Computed values

PbSi$_4$C in Imm2, No. 44, -1.2% uniaxial strain along [010] / HSE06 / calculated bandgap energy 0.00 eV
Ti$_3$AlCN MAX phase in P$\bar{3}$m1, No. 164 / WC / density of states within about 0.4 eV of the Fermi energy 0.416 states/eV per atom
Ga5As4Sb in Cm / GFN1-xTB (tight binding) / elastic Debye temperature θ$_D$ 264.5 K
Mg5ZnO6 in P-6m2, at 2 GPa / rigid-ion Morse (force field) / mean atomic volume 11.0 Å³ per atom
InGa$_2$PSb$_2$ in I$\bar{4}$m2, No. 119 / HSE06 / calculated bandgap energy 0.55 eV
Sc$_4$HfTaCo$_6$ in I4/mmm, No. 139 / r2SCAN+rVV10 (remark: doubtful: it includes the strain energy of another functional's geometry) / enthalpy of formation -0.35 eV/atom
Co$_8$Si$_3$Ge in Pm$\bar{3}$m, No. 221 / PBEsol (remark: doubtful) / net magnetic moment μ 0.13 μ_B/atom
L10 VIr in P4/mmm, No. 123, -0.5% biaxial strain in the (100) plane / OFR2 / mean atomic volume 13.4 Å³ per atom [experiment: unstrained VIr (P4/mmm): volume = 14.00 Å³/atom (diffraction)]
Ga$_2$Se$_2$S in Cm, No. 8, -4.5% biaxial strain in the (100) plane / rVV10 / mean atomic volume 23.0 Å³ per atom
In$_3$Li in Pm$\bar{3}$m, No. 221 / r2SCAN+D3(BJ)-ATM / Drude ħω_p (rms average over x, y and z) 8.954 eV / product of resistivity and electron mean free path, averaged over directions 8.859 10⁻¹⁶ Ω m²
MnIrCoPb in F$\bar{4}$3m, No. 216, at 12 GPa / SevenNet-0 (machine-learned potential) / mean atomic volume 14.7 Å³ per atom
HfPb2SiO8 in I-4m2 / PBEsol (remark: doubtful) / ε$_∞$ (isotropic average) 6.066 / static refractive index n(0) averaged over directions 2.463
Y2In2AlN5 in R-3m, +1.5% shear strain between [0001] and [11-20] / r2SCAN / wavenumber of the lowest-lying optical phonon at the Brillouin zone centre (negative if imaginary) 76.83 1/cm / ε$_∞$ (isotropic average) 7.792 / static refractive index n(0) averaged over directions 2.791
P$_2$O$_2$Te in I4/mmm, No. 139 / r2SCAN (remark: without LO-TO splitting) / highest phonon wavenumber at q = 0 (without LO–TO splitting) 423 1/cm
CoNi3Si8 in Pm-3m, -1.5% uniaxial strain along [110] / SCAN / density of states within about 0.4 eV of the Fermi energy 0.149 states/eV per atom
Ga$_3$AlP$_2$Sb$_2$ in Pmm2, No. 25 / HSE06 (remark: doubtful) / effective mass of electrons 0.17 m₀
NiAs-type ScTe, +3% uniaxial strain along [11-20], other dimensions held / PBEsol / density of states within about 0.2 eV of the Fermi energy 0.831 states/eV per atom / total energy per atom referenced to zero strain 6.809 meV/atom / uniaxial stress (+ tensile, − compressive) 2.831 GPa
CrAlS$_3$ in Cmc2$_1$, No. 36, on the lattice of CrAlSe3 / rVV10 / maximum local spin moment 2.912 μ_B
Ta$_4$SnC$_2$P in P$\bar{6}$m2, No. 187 / r2SCAN / ρ$_{ab}$ (phonon-limited, 300 K) 20.59 μΩ·cm / phonon-limited electrical resistivity ρ$_c$ at 300 K 47.81 μΩ·cm / λ 0.573 / electronic MFP λ$_e$ (T = 300 K) 5.229 nm
Zr$_2$CN in P3m1, No. 156 / r2SCAN+SOC / density of states within about 0.4 eV of the Fermi energy 0.240 states/eV per atom
Hf$_3$TiP$_4$ in P3m1, No. 156 / r2SCAN / a 3.629 Å / lattice constant c 12.18 Å / ρ$_{calc}$ 8.454 g/cm3 / mean nearest-neighbour distance 2.550 Å / minimum first-shell coordination distance d$_{min}$ of Ti 2.454 Å / longest Ti–neighbour distance in the first coordination sphere 2.605 Å
PtN$_2$O$_2$ in R$\bar{3}$m, No. 166, +4.5% biaxial strain in the (0001) plane, other dimensions held / PBEsol0 / calculated bandgap energy 3.43 eV
WCo$_3$Al$_2$ in P4/mmm, No. 123, -0.75% biaxial strain in the (001) plane / PET-OMat-S (machine-learned potential) / mean atomic volume 12.0 Å³ per atom
In$_2$TeSeH$_2$ in P$\bar{6}$m2, No. 187 / TASK / calculated bandgap energy 0.00 eV
MgCdSe$_2$ in P$\bar{4}$m2, No. 115, +0.75% biaxial strain in the (100) plane / PET-OMat-S (machine-learned potential) / mean atomic volume 28.6 Å³ per atom
CsRbTe in P4/nmm, No. 129, +1.5% biaxial strain in the (001) plane / PBEsol+D3(BJ)-ATM (remark: without LO-TO splitting) / highest phonon wavenumber at q = 0 (without LO–TO splitting) 90 1/cm
AlInS2Se in Cc / PBEsol / static k value 8.4
Al in Im$\bar{3}$m, No. 229 / r2SCAN / density of states within about 0.2 eV of the Fermi energy 0.392 states/eV per atom / Drude ħω_p (rms average over x, y and z) 13.61 eV / product of resistivity and electron mean free path, averaged over directions 4.598 10⁻¹⁶ Ω m² / E − E$_{fcc}$ 119.9 meV/atom [experiment: Al (Fm-3m): plasma energy = 12.5 eV (Drude fit to optical data), product of resistivity and mean free path = 7.6 10⁻¹⁶ Ω m² (single crystal, by Fuchs' model, residual resistivity against thickness)]
BiNbO4 in C2/c, +2% biaxial strain in the (001) plane, other dimensions held / r2SCAN / total energy per atom referenced to zero strain 8.526 meV/atom / average in-plane stress (tensile positive) 4.828 GPa
MgSbO2F in P21/m, -1% uniaxial strain along [001] / vdW-DF / total energy per atom referenced to zero strain 0.251 meV/atom / uniaxial stress (+ tensile, − compressive) -0.534 GPa
SnSiO$_4$ in Cmmm, No. 65, +3% shear strain between [001] and [010] / r2SCANh / calculated bandgap energy 3.93 eV
Sb$_4$Se$_3$ in Pnma, No. 62 / r2SCAN+D3(BJ) / enthalpy of formation -0.12 eV/atom